Calculations on trigonal praseodymium oxyselenide (Pr2O2Se) (P-3m1) (no spin) with DFT (PBE) (remark: 4f levels left out) yield a computed VBM–CBM gap of 2.18 eV.

With r2SCAN meta-GGA, we obtain for monoclinic Pb6Cu2Sn2Se9 (C2/m) a computed VBM–CBM gap of 0.18 eV.

With rev-vdW-DF2, we obtain for ThTe2Br2 (C2/m) a computed VBM–CBM gap of 0.00 eV.

With HSE06 hybrid DFT, we obtain for double perovskite LiLa2RuO6 a computed VBM–CBM gap of 2.63 eV.

With r2SCAN meta-GGA, we obtain for orthorhombic CaLa2Ru (Pnma) a computed VBM–CBM gap of 0.00 eV.

With r2SCAN meta-GGA, we obtain for Li3Fe4S7 (R3) a computed VBM–CBM gap of 0.26 eV.

Calculations on monoclinic K2Pb2Se3 (C2/c) with r2SCAN+rVV10 yield a computed VBM–CBM gap of 1.63 eV.

Calculations on rhombohedral sodium thioantimonate (Na3SbS4) (R3c) with DFT (PBE) yield a computed VBM–CBM gap of 1.88 eV.

Calculations on Gd2SnGe2 (P4/mbm) with r2SCAN meta-GGA yield a computed VBM–CBM gap of 0.00 eV.

Calculations on orthorhombic GeNBr (Pca2_1) with HSE06 hybrid DFT yield a computed VBM–CBM gap of 3.96 eV.

Calculations on wurtzite-stannite copper zinc germanium sulfide (Pmn2_1) with DD-r2SCANH with spin-orbit coupling yield a computed VBM–CBM gap of 1.85 eV. When it is measured, the band gap is 2.02 eV (300 K, polarized absorption).

Calculations on aluminum arsenide (AlAs) (start: r²SCAN) with GW (G0W0 from r2SCAN) yield a computed VBM–CBM gap of 2.51 eV. Experiment gives it a band gap of 2.13 eV (indirect).